{"compound": "Ba2H3NSe6", "space_group": "P-62m, no. 189", "method": "PBE", "ρ [g/cm^3]": 4.225, "mean nearest-neighbour (NN) spacing [Å]": 1.931, "a-axis lattice constant [Å]": 8.664, "c lattice constant [Å]": 4.628, "average distance from the Se site to its first coordination shell [Å]": 1.672}
{"compound": "LaPt3B", "space_group": "P6/mmm, no. 191", "method": "r2SCAN", "cell volume per atom [Å³/atom]": 17.6}
{"compound": "CuAu-ordered InGaP2", "space_group": "P-4m2", "system": "-1.5% biaxial strain in the (001) plane", "method": "PBE", "remark": "doubtful", "orientationally averaged electronic relative permittivity εr,∞": 11.28}
{"compound": "Li8GeO6", "space_group": "P6_3cm, no. 185", "lab value": "volume 9.37 Å³/atom (diffraction)", "method": "PBEsol", "cell volume per atom [Å³/atom]": 9.3}
{"compound": "NdTiO2S", "space_group": "P4/mmm, no. 123", "method": "MACE-MPA-0 (machine-learned potential)", "cell volume per atom [Å³/atom]": 15.1}
{"compound": "ScAl3O6", "space_group": "Cm, no. 8", "system": "under biaxial strain of +1.2% in the (100) plane", "method": "CHGNet 0.3.0 (machine-learned potential)", "strain energy [meV atom⁻¹]": 2.331, "half-trace of the in-plane stress tensor (compression negative) [GPa]": 2.925}
{"compound": "NiTa2", "space_group": "Fm-3m", "system": "-1.6% uniaxial strain along [001]", "method": "WC", "density of states within about 0.2 eV of the Fermi energy [states/eV per atom]": 1.206}
{"compound": "ordered Sc0.6In0.4N", "space_group": "R-3m, no. 166", "system": "under biaxial strain of -0.8% in the (0001) plane", "method": "PBEsol", "strain along the (0001) plane normal [%]": 0.416}